compound  symmetry  system  observed  theory  result
BiCu3S3  P212121  -  optical gap 1.4 eV (direct forbidden Tauc fit, optical absorption)  r2SCAN  calculated bandgap 1.00 eV
BaSbO3  R-3  -  BaSbO3 (breathing-distorted cubic perovskite, Fm-3m): smallest direct gap 2.54 eV (powder, 300 K, diffuse reflectance spectroscopy)  HSE06  calculated bandgap 1.54 eV
BaGaAlS4  P4/nbm  -  -  HSE06  calculated bandgap 3.81 eV
monoclinic In2 Pd5 Pt5  No. 12  -  -  r2SCAN  V/N 15.7 Å³ per atom
(101) orthorhombic Si1 W1 Zr1 surface  No. 62  -  -  PBEsol  work function φ 3.76 eV
(331) cubic Fe2 Ga1 Ta1 surface  No. 225  -  -  r2SCAN  specific surface energy 2.40 J/m²
defect chalcopyrite HgAl2Te4  -  -  -  HSE06 with spin-orbit coupling where it matters, averaged at 300 K, over all directions  HSE06 mean hole effective mass mh* 0.48 mₑ
rhombohedral Sb1 Sn1 Te3  No. 160  -  -  r2SCAN+rVV10  D_calc 6.45 g/cm³; formation energy ΔEcp relative to the most competing phases 10 meV atom⁻¹; E_coh 2.93 eV/atom; DOS at EF 0.52 per eV per atom
monoclinic Cu2 Ga2 S3 Se1  No. 5  -  -  r2SCAN+rVV10  formation energy from the elements -0.67 eV/atom
Ti2InN  P63/mmc  (10-11) surface  -  LDA  specific surface energy 1.99 J/m²
CaHfN2  R-3m  neutral N vacancy  -  r2SCAN  M_tot(with vacancy) − M_tot(pristine) 0.00 Bohr magnetons
orthorhombic B4 Ba1 S7  No. 31  -  -  r2SCAN+rVV10  formation energy from the elements -0.90 eV/atom